{"formula": "β-lithium iron phosphate", "xc": "PBE", "net magnetization [μ_B/atom]": 0.0, "measured": "LiFePO4 (orthorhombic olivine, Pnma): saturation moment per atom 0.6286 μB (single crystal, in a saturating field, 5 K, pulsed-field magnetization)"}
{"formula": "KInTe2", "sg": "I-4m2", "xc": "r²SCAN+rVV10", "net magnetization [μ_B/atom]": 0.0}
{"formula": "TiCrBe4", "sg": "P-3m1", "xc": "r2SCAN", "net magnetization [μ_B/atom]": 0.0}
{"formula": "CrVN2", "sg": "P-6m2", "xc": "PBE", "net magnetization [μ_B/atom]": 0.0}
{"formula": "Ba3PoO6", "sg": "P21/c", "xc": "r²SCANh", "net magnetization [μ_B/atom]": 0.0}
{"formula": "half-Heusler ScPtSb", "xc": "r2SCAN", "net magnetization [μ_B/atom]": 0.0}
{"formula": "Y2RuSi2", "sg": "C2/m", "xc": "r2SCAN", "net magnetization [μ_B/atom]": 0.1}
{"formula": "SrLaNiO4", "sg": "Cmmm", "xc": "r²SCAN+U", "remark": "the magnetic order is undecided", "net magnetization [μ_B/atom]": 0.1}
{"formula": "Sr2CrOsO6", "sg": "R-3", "xc": "r²SCAN+U", "net magnetization [μ_B/atom]": 0.0, "measured": "saturation moment per atom 0.022 μB (polycrystal, 4.5 K, vibrating-sample magnetometry up to 35 T)"}
{"formula": "LiCoTiO4", "sg": "Imma", "xc": "r²SCAN+U", "net magnetization [μ_B/atom]": 0.0}
{"formula": "K2CoI4", "sg": "P21/m", "xc": "r²SCAN+rVV10", "net magnetization [μ_B/atom]": 0.0}
{"formula": "BaPb2F6", "sg": "P31c", "xc": "HSEsol", "net magnetization [μ_B/atom]": 0.0}
{"formula": "KNaB2O4", "sg": "P21/m", "xc": "HSE06", "net magnetization [μ_B/atom]": 0.0}
{"formula": "copper metaphosphate (CuP2O6)", "sg": "I-42d", "xc": "r2SCAN", "remark": "the magnetic order is undecided", "net magnetization [μ_B/atom]": 0.1}
{"formula": "Y3Cu2Ge2O4", "sg": "I4/mmm", "xc": "r²SCAN+rVV10", "net magnetization [μ_B/atom]": 0.0}
{"formula": "Li2Mg3Te4", "sg": "P-3m1", "xc": "HSEsol", "net magnetization [μ_B/atom]": 0.0}
{"formula": "Cs2AlF5", "sg": "P4/mmm", "xc": "PBEsol", "net magnetization [μ_B/atom]": 0.0}
{"formula": "rubidium sulfide (Rb2S)", "sg": "Pbcm", "xc": "r2SCAN", "net magnetization [μ_B/atom]": 0.0}
{"formula": "Pm3Ta2N6", "sg": "I4/mmm", "xc": "r2SCAN", "remark": "4f moments left out", "net magnetization [μ_B/atom]": 0.0}
{"formula": "MnNiAl2", "sg": "I4/mmm", "xc": "r2SCAN", "net magnetization [μ_B/atom]": 0.0, "measured": "Ni0.5Mn0.5Al (alloy, Pm-3m): saturation moment per atom 0.385 μB (4 K, vibrating sample magnetometry)"}
{"formula": "Cu2Mg4TiO8", "sg": "I4/mmm", "xc": "r²SCAN+rVV10", "remark": "the magnetic order is undecided", "net magnetization [μ_B/atom]": 0.0}
{"formula": "CrCl2", "sg": "I41/amd", "xc": "r²SCAN+U", "net magnetization [μ_B/atom]": 0.0}
{"formula": "Ba2CuGaS4", "sg": "Fddd", "xc": "PBE", "net magnetization [μ_B/atom]": 0.0}
{"formula": "LiMnZnAs2", "sg": "I-4", "xc": "r2SCAN", "net magnetization [μ_B/atom]": 0.8}